Simulation summary

Formula & Symmetry & Case & Method & Volume [Å^3/atom] & measured \\
\hline
TiTaO4 & I41md & - & DFT-HSE06 & 11.3 & - \\
MgZr$_{2}$Ti & P4/mmm & - & EAM (force field) & 21.2 & - \\
CdZn$_{2}$S$_{3}$ & Cc & - & Stillinger-Weber (force field) & 21.4 & - \\
BeInAlSe$_{4}$ & I$\bar{4}$ & - & PET-OMat-S (machine-learned potential) & 24.6 & - \\
Mg$_{2}$CuGaSe$_{4}$ & I$\bar{4}$2m & - & PET-OMAD-S (machine-learned potential) & 23.7 & - \\
WMo & Cmmm & - & DFT-PBEsol & 15.5 & - \\
SrNi$_{3}$ & R$\bar{3}$m & - & SevenNet-0 (machine-learned potential) & 18.2 & - \\
BaMnGa$_{2}$Ge & P4/mmm & (100) plane strained biaxially by -1.2% & MACE-MPA-0 (machine-learned potential) & 21.9 & - \\
SrAg$_{2}$AlGe & Imm2 & - & HISS & 22.0 & - \\
Y2VCu3 & R-3m & - & DFT-PBEsol & 17.1 & - \\
NiPd3In8 & Pm-3m & - & DFT (LDA) & 20.2 & - \\
TiFeNiAl & F$\bar{4}$3m & (001) plane strained biaxially by +3% & EAM (force field) & 14.1 & - \\
Zr$_{2}$O & P$\bar{3}$m1 & - & SevenNet-0 (machine-learned potential) & 15.5 & - \\
TiAuAl & Immm & - & BEEF-vdW & 16.6 & - \\
zinc-blende indium monophosphide & - & (110) plane strained biaxially by -0.75% & GFN1-xTB (tight binding) & 26.4 & unstrained InP (F-43m): volume = 25.41 Å³/atom (diffraction) \\
cotunnite HfO2 & Pnma & -1.2% biaxial strain in the (001) plane & DFT (LDA) & 9.3 & unstrained HfO2 (P21/c): volume = 11.53 Å³/atom (diffraction) \\